We ran SevenNet-0 (machine-learned potential) on FeNi₂ (Cmmm, No. 65) and found that its formation energy is -0.04 eV per atom.
When BP₂Sc (Cm, No. 8) is calculated with PBE, the mean distance from the P site to its first shell of neighbours is 2.174 Å.
When cubic tungsten trioxide ((110) biaxial strain, ε = -0.8%) is calculated with WC, the volume is 13.7 Å³ per atom. Measurements on unstrained WO3 (P21/c) find a volume of 13.22 Å³/atom (diffraction).
When CrTi6C4Nb (P-6m2) is calculated with PBEsol (remark: doubtful: the run may have ended in a false, metastable or unconverged electronic or spin state), the density of states within about 0.4 eV of the Fermi level is 0.763 states/eV per atom and the largest spin moment on one atom is 0.001 μB.
We ran PET-OMAD-S (machine-learned potential) on SnGe6Si (Cm) and found that its volume is 23.8 Å³ per atom.
When CaCu5-type lanthanum pentanickel is calculated with PBEsol, the density of states within about 0.2 eV of the Fermi level is 1.124 states/eV per atom, the spin polarisation near the Fermi level is -21.79 % and the largest spin moment on one atom is 0.281 μB.
We ran PBE on LiNaNb₂O₆ (R3, No. 146) (uniaxial strain ∥ [0001]: -3%) and found that its volume is 11.6 Å³ per atom.
We ran PBE+D3(BJ) on HfSe₆TaV (P3m1, No. 156) ((0001) biaxial strain, ε = -1.5%) and found that its volume is 20.9 Å³ per atom.